Calculated properties

crystal	space group	experiment	method	average volume per atom [Å³/atom]
NiRh$_{2}$	Immm	-	r2SCAN	12.8
Pt$_{2}$AgCd$_{4}$	R$\bar{3}$m	-	r2SCAN	19.3
Cu$_{2}$ZnGeTeS$_{3}$	P1	-	HSE06	20.9
wolframite-type InVO4	P2/c	InVO4 (Cmcm): volume = 13.53 Å³/atom (diffraction)	r2SCAN+rVV10	10.9
MgRuSn4	I4/mcm	volume = 21.21 Å³/atom (diffraction)	r2SCAN	21.7
Sr$_{2}$SbH	P4/mmm	-	r2SCAN+rVV10	29.8
1T-HfS2	P-3m1	-	r2SCAN+D4	22.8
KNa8Ag4	I4/mmm	-	r2SCAN	27.4
NbFe$_{4}$Al$_{8}$	I4/mmm	-	r2SCAN	13.8
BiTa$_{2}$O$_{6}$F	Imma	-	r2SCAN	14.3
CaGa$_{2}$S$_{4}$	P2$_{1}$/c	volume = 22.55 Å³/atom (270 K, diffraction)	HSE06	23.0
CdBiP	C2	-	r2SCAN+rVV10	27.2
Ho$_{2}$Tm$_{2}$Co$_{3}$	R$\bar{3}$m	-	r2SCAN	20.3
Bi2Se2S	R-3m	-	r2SCAN+D4	28.3
BaY$_{2}$CoO$_{5}$	Pnma	volume = 13.78 Å³/atom (diffraction)	r2SCAN+U	13.8
Bi$_{3}$GaS$_{6}$	Cmc2$_{1}$	-	HSE06	24.9
Ag$_{2}$CdO$_{4}$	I4$_{1}$/amd	-	r2SCAN+U	14.4
Ni6TbGe4	R-3m	-	r2SCAN	13.3
CdZnTe2	I-42d	-	r2SCAN+rVV10	31.4
ZnBeTe$_{2}$	I$\bar{4}$2d	-	r2SCAN	25.5
NaLaScSbO6	P21	-	HSE06	12.6
Lu$_{3}$Se$_{2}$S$_{2}$	C2/m	-	r2SCAN+rVV10	23.6
Re3Fe	P63/mmc	-	r2SCAN	13.8
KHgI$_{3}$	Pna2$_{1}$	volume = 46.80 Å³/atom (diffraction)	r2SCAN+rVV10	40.6